| Formula | Space group | System | Method | Remark | Result | expt. |
|---|---|---|---|---|---|---|
| Mg6MnAs2 | No. 189 | - | PET-OMat-S (machine-learned potential) | - | elastic constant C44 28.37 GPa; Hill-averaged Poisson ratio 0.301; polycrystalline longitudinal sound velocity 5.292 km/s; transverse sound velocity v_t of the polycrystalline aggregate 2.825 km/s; Debye temperature Θ_D from the average sound velocity 348.1 K | - |
| ordered LaTe0.5S0.5 | No. 166 | - | PET-OMat-S (machine-learned potential) | - | elastic constant C44 50.12 GPa; Hill-averaged Poisson ratio 0.304; polycrystalline longitudinal sound velocity 4.033 km/s; transverse sound velocity v_t of the polycrystalline aggregate 2.141 km/s; Debye temperature Θ_D from the average sound velocity 230.5 K | - |
| LiRhNiGa | No. 216 | - | DFT-LDA | - | elastic constant C44 98.28 GPa; Hill-averaged Poisson ratio 0.306; polycrystalline longitudinal sound velocity 5.633 km/s; transverse sound velocity v_t of the polycrystalline aggregate 2.976 km/s; Debye temperature Θ_D from the average sound velocity 438.5 K | - |
| AuCu2Li | I-4m2 | - | PET-MAD-S 1.6 (machine-learned potential) | - | elastic constant C44 52.91 GPa; Hill-averaged Poisson ratio 0.333; polycrystalline longitudinal sound velocity 3.816 km/s; transverse sound velocity v_t of the polycrystalline aggregate 1.911 km/s; Debye temperature Θ_D from the average sound velocity 270.1 K | - |
| BiSbSeTe2 | No. 160 | - | rVV10 | - | elastic constant C44 25.64 GPa; Hill-averaged Poisson ratio 0.258 | - |
| Ta4AlSn | I422 | - | PET-OMAD-S (machine-learned potential) | - | elastic constant C44 85.45 GPa; Hill-averaged Poisson ratio 0.324; polycrystalline longitudinal sound velocity 4.434 km/s; transverse sound velocity v_t of the polycrystalline aggregate 2.264 km/s; Debye temperature Θ_D from the average sound velocity 288.3 K | - |
| MgZr2Mo | No. 123 | - | SOGGA11 | doubtful: it relaxed to a cell whose proportions differ from the given one's by over 8% | elastic constant C44 -30.18 GPa | - |
| cubic perovskite AgTaO3 | - | using the KTaO3 cell parameters | DFT (PBEsol) | - | elastic constant C44 57.87 GPa; Hill-averaged Poisson ratio 0.307; polycrystalline longitudinal sound velocity 5.966 km/s; transverse sound velocity v_t of the polycrystalline aggregate 3.150 km/s; Debye temperature Θ_D from the average sound velocity 449.2 K | - |
| Ba2PdF6 | No. 139 | - | MACE-MPA-0 (machine-learned potential) | doubtful: it relaxed to a cell whose proportions differ from the given one's by over 8% | elastic constant C44 10.93 GPa; Hill-averaged Poisson ratio 0.364; polycrystalline longitudinal sound velocity 3.522 km/s; transverse sound velocity v_t of the polycrystalline aggregate 1.627 km/s; Debye temperature Θ_D from the average sound velocity 212.7 K | - |
| Na4BaAs2 | No. 166 | - | SevenNet-l3i5 (machine-learned potential) | - | elastic constant C44 13.22 GPa; Hill-averaged Poisson ratio 0.280; polycrystalline longitudinal sound velocity 3.690 km/s; transverse sound velocity v_t of the polycrystalline aggregate 2.042 km/s; Debye temperature Θ_D from the average sound velocity 223.8 K | - |
| LiCrTe2 | No. 164 | - | DFT (PBEsol) | - | elastic constant C44 28.70 GPa; maximum local spin moment 3.016 μB; Hill-averaged Poisson ratio 0.246; polycrystalline longitudinal sound velocity 3.637 km/s; transverse sound velocity v_t of the polycrystalline aggregate 2.112 km/s; Debye temperature Θ_D from the average sound velocity 248.3 K | ordered moment 2.36 μB (for Cr, 4 K, neutron powder diffraction) |
| IrGa4Al | No. 140 | - | PET-MAD-S 1.6 (machine-learned potential) | - | elastic constant C44 35.01 GPa; Hill-averaged Poisson ratio 0.266; polycrystalline longitudinal sound velocity 4.600 km/s; transverse sound velocity v_t of the polycrystalline aggregate 2.597 km/s; Debye temperature Θ_D from the average sound velocity 337.6 K | - |
| ZnIrF6 | R-3 | - | DFT (r2SCAN) | - | elastic constant C44 39.66 GPa; maximum local spin moment 0.602 μB; Hill-averaged Poisson ratio 0.242; polycrystalline longitudinal sound velocity 3.374 km/s; transverse sound velocity v_t of the polycrystalline aggregate 1.969 km/s; Debye temperature Θ_D from the average sound velocity 280.7 K | - |
| HgGaSbSe | No. 160 | - | SevenNet-l3i5 (machine-learned potential) | - | elastic constant C44 14.04 GPa; Hill-averaged Poisson ratio 0.303; polycrystalline longitudinal sound velocity 2.898 km/s; transverse sound velocity v_t of the polycrystalline aggregate 1.540 km/s; Debye temperature Θ_D from the average sound velocity 164.4 K | - |
| CePtSi | No. 194 | - | DFT (PBEsol) | - | elastic constant C44 44.74 GPa; Hill-averaged Poisson ratio 0.343; polycrystalline longitudinal sound velocity 4.256 km/s; transverse sound velocity v_t of the polycrystalline aggregate 2.082 km/s; Debye temperature Θ_D from the average sound velocity 257.1 K | - |
| Yb4P2O | No. 139 | - | MACE-MPA-0 (machine-learned potential) | - | elastic constant C44 36.25 GPa; Hill-averaged Poisson ratio 0.252; polycrystalline longitudinal sound velocity 4.188 km/s; transverse sound velocity v_t of the polycrystalline aggregate 2.412 km/s; Debye temperature Θ_D from the average sound velocity 288.9 K | - |
| Al2PAs | R-3m | - | PET-OMat-S+D3(BJ) (machine-learned potential) | - | elastic constant C44 31.76 GPa; Hill-averaged Poisson ratio 0.272; empirically estimated Vickers hardness 5.777 GPa; polycrystalline longitudinal sound velocity 6.396 km/s; transverse sound velocity v_t of the polycrystalline aggregate 3.579 km/s; Debye temperature Θ_D from the average sound velocity 421.9 K | - |
| PuAl2 | No. 191 | - | SevenNet-l3i5 (machine-learned potential) | not the ground state | elastic constant C44 91.15 GPa; Hill-averaged Poisson ratio 0.296; polycrystalline longitudinal sound velocity 6.503 km/s; transverse sound velocity v_t of the polycrystalline aggregate 3.499 km/s; Debye temperature Θ_D from the average sound velocity 422.8 K | - |
| Au4Zn | No. 139 | - | MACE-MPA-0 (machine-learned potential) | - | elastic constant C44 28.47 GPa; Hill-averaged Poisson ratio 0.439; polycrystalline longitudinal sound velocity 2.986 km/s; transverse sound velocity v_t of the polycrystalline aggregate 0.982 km/s; Debye temperature Θ_D from the average sound velocity 128.4 K | - |
| Pu2Pd2In | No. 127 | - | PET-OMat-S (machine-learned potential) | not the ground state | elastic constant C44 35.87 GPa; Hill-averaged Poisson ratio 0.357; polycrystalline longitudinal sound velocity 3.027 km/s; transverse sound velocity v_t of the polycrystalline aggregate 1.426 km/s; Debye temperature Θ_D from the average sound velocity 168.5 K | - |
| LiGaS2 | No. 122 | - | PET-OMat-S+D3(BJ) (machine-learned potential) | - | elastic constant C44 36.31 GPa; Hill-averaged Poisson ratio 0.294; polycrystalline longitudinal sound velocity 5.194 km/s; transverse sound velocity v_t of the polycrystalline aggregate 2.804 km/s; Debye temperature Θ_D from the average sound velocity 346.3 K | - |
| Cu7Fe | No. 225 | - | DFT (PBEsol) | not the ground state | elastic constant C44 87.55 GPa; maximum local spin moment 2.449 μB; Hill-averaged Poisson ratio 0.339; polycrystalline longitudinal sound velocity 5.143 km/s; transverse sound velocity v_t of the polycrystalline aggregate 2.540 km/s; Debye temperature Θ_D from the average sound velocity 377.2 K | - |
| Ti2SiN | No. 166 | - | PET-MAD-S 1.6 (machine-learned potential) | - | elastic constant C44 116.0 GPa; Hill-averaged Poisson ratio 0.244; polycrystalline longitudinal sound velocity 7.981 km/s; transverse sound velocity v_t of the polycrystalline aggregate 4.645 km/s; Debye temperature Θ_D from the average sound velocity 661.1 K | - |
| TaMo15 | Pm-3m | - | DFT (r2SCAN) | doubtful | elastic constant C44 108.7 GPa | - |